With PET-MAD-S 1.6 (machine-learned potential), we obtain for trigonal AlBaGeH (P3m1) a volume of 21.5 Å³/atom. In the lab, AlBaGeH (P3m1) shows a volume of 21.32 Å³/atom (300 K, diffraction).

With DFT-r2SCAN, we obtain for tetragonal CdCu (P4/mmm) (in the unit cell of PdCd) (remark: doubtful) a mean Fermi velocity of 14.28 10⁵ m/s.

With optB88-vdW, we obtain for cubic AlCTa3 (Pm-3m) a formation energy of -0.16 eV/atom.

With DFT-PBE, we obtain for zincblende SeZn (F-43m) (uniaxial strain ε = +1% along [001]) an electron effective mass of 0.08 m_e. Measurements on unstrained SeZn (zincblende, F-43m) find an electron mass of 0.14 m_e (300 K).

Calculations on Ca3NSb (Pm-3m) with DFT-r2SCAN yield a volume of 23.0 Å³/atom. In experiments on it, the volume is 22.87 Å³/atom (diffraction).

Calculations on hexagonal ordered Mg0.5Zn0.5O (P-6m2) (-2% isotropic strain within the (0001) plane) with CHGNet 0.3.0 (machine-learned potential) yield an energy relative to the unstrained cell of 6.702 meV/atom and a mean in-plane stress, positive in tension of -4.686 GPa.

With PW91, we obtain for MgCNi3 (Pm-3m) (-3.6% biaxial strain in the (001) plane) a density of states within about 0.2 eV of the Fermi level of 0.816 states/eV per atom, an energy relative to the unstrained cell of 35.00 meV/atom and a mean in-plane stress, positive in tension of -14.97 GPa.

With DFT-r2SCAN, we obtain for AgAl3 (I4/mmm) a resistivity at 300 K of 5.9 μΩ cm.

Calculations on hexagonal GaTi2 (P63/mmc) (-4.5% isotropic strain within the (0001) plane) with DFT-r2SCAN yield a resistivity at 300 K of 51.8 μΩ cm.

Calculations on WC-type CMo with DFT-r2SCAN yield a resistivity at 300 K of 8.5 μΩ cm. When CMo (fcc, Fm-3m) is measured, the resistivity is 49 μΩ cm.

Calculations on hexagonal HfN (P63/mmc) with DFT-r2SCAN yield a lowest optical phonon at the zone centre (negative if imaginary) of 127.1 cm⁻¹, a resistivity from phonons at 300 K (in the basal plane) of 32.05 μΩ cm, a resistivity from phonons at 300 K (along c) of 8.860 μΩ cm, an electron-phonon coupling constant λ of 0.428 and an electrons' mean free path at 300 K of 8.401 nm. In the lab, HfN (Fm-3m) shows a resistivity of 33 μΩ cm (295 K, handbook value) and a resistivity of 32 μΩ cm (300 K).

Calculations on zincblende BeSe (uniaxial strain ε = -1.2% along [110]) with GFN1-xTB (tight binding) yield a volume of 16.9 Å³/atom.

With DFT-PBEsol, we obtain for trigonal AlBN2 (P3m1) (uniaxial strain ∥ [1-100]: -2.25%, transverse dimensions constant) a hole mass (harmonic mean over directions) of 0.855 m_e, an energy relative to the unstrained cell of 6.132 meV/atom and a uniaxial stress, positive in tension of -10.78 GPa.

Calculations on wurtzite ZnTe (P63mc) (-2.4% biaxial strain in the (0001) plane) with PET-MAD-S 1.6 (machine-learned potential) yield an energy relative to the unstrained cell of 10.97 meV/atom and a mean in-plane stress, positive in tension of -2.663 GPa.

Calculations on SrCu2P2 (I4/mmm) with DFT-r2SCAN yield a computed band gap of 0.00 eV.

With HSE06@PBE, we obtain for rocksalt AgCl (Fm-3m) (under 6 GPa) a computed band gap of 2.36 eV. In experiments on AgCl (Fm-3m) at ambient pressure, the band gap is 3.2 eV (indirect).

With DFT-PBEsol, we obtain for rhombohedral CuGaS2 (R-3m) a formation energy of -0.39 eV/atom.

With DFT-PBEsol, we obtain for zinc-blende InP (F-43m) (-1.5% uniaxial strain along [001]) a volume of 25.2 Å³/atom. Experimentally, unstrained InP (F-43m) has a volume of 25.03 Å³/atom (diffraction).

Calculations on Cd3STe2 (I-4m2) with PBE0@PBE yield a computed smallest direct gap of 2.036 eV.

Calculations on trigonal AlCu2Ru (P-3m1) with WC yield a density of states within about 0.2 eV of the Fermi level of 0.806 states/eV per atom.

With MACE-MPA-0 (machine-learned potential), we obtain for rhombohedral AuPt (R-3m) a lowest optical phonon at the zone centre (negative if imaginary) of 60.57 cm⁻¹.

Calculations on cubic AsB (+2.4% isotropic strain within the (111) plane) with PBE+D2 yield a hole mass (harmonic mean over directions) of 0.250 m_e, an energy relative to the unstrained cell of 16.60 meV/atom and a mean in-plane stress, positive in tension of 7.870 GPa.

With GFN1-xTB (tight binding), we obtain for rhombohedral ordered In0.5Ga0.5N (R3m) (uniaxial strain ε = +1.5% along [0001]) an energy relative to the unstrained cell of 1.212 meV/atom and a uniaxial stress, positive in tension of 1.773 GPa.

With DFT-r2SCAN, we obtain for cubic Laves phase Pt2Y a density of states within about 0.2 eV of the Fermi level of 0.516 states/eV per atom, a Drude plasma energy (mean over directions) of 3.708 eV and a resistivity times mean free path, ρλ (mean over directions) of 17.96 10⁻¹⁶ Ω m².

With PW91, we obtain for antifluorite Na2Se a hole mass (harmonic mean over directions) of 0.782 m_e.

Calculations on cubic BaF2 (under 8 GPa) with DFT (LDA) yield a volume of 16.9 Å³/atom. When BaF2 (Fm-3m) at ambient pressure is measured, the volume is 19.86 Å³/atom (diffraction).

With CHGNet 0.3.0 (machine-learned potential), we obtain for AlB2-type B2Nb a lowest optical phonon at the zone centre (negative if imaginary) of 121.0 cm⁻¹.

With SevenNet-0 (machine-learned potential), we obtain for orthorhombic MoNSiW (Pmm2) a bulk modulus of 263 GPa.

With DFT-r2SCAN, we obtain for tetragonal BaCu2Se2 (I4/mmm) (-1.5% isotropic strain within the (001) plane) a lattice constant a of 3.980 Å, a lattice constant c of 13.36 Å, a density of 6.630 g/cm³, a mean distance to the nearest neighbour of 2.669 Å, a shortest distance from Se to its first shell of neighbours of 2.497 Å and a longest distance from Se to its first shell of neighbours of 2.497 Å. As measured, unstrained BaCu2Se2 (I4/mmm) has a = 4.04, c = 13.185 Å (diffraction).

Calculations on cubic BeTe (F-43m) (under 2 GPa) with DFT-PBEsol yield a computed band gap of 1.71 eV. In the lab, BeTe (zincblende, F-43m) at ambient pressure shows a band gap of 2.7 eV.

With DFT-PBEsol, we obtain for rocksalt BrK a volume of 34.8 Å³/atom. Experimentally, BrK (Fm-3m) has a volume of 35.94 Å³/atom (diffraction).

With DFT-PBEsol, we obtain for AgCu2Al (P-3m1) a formation energy of -0.02 eV/atom.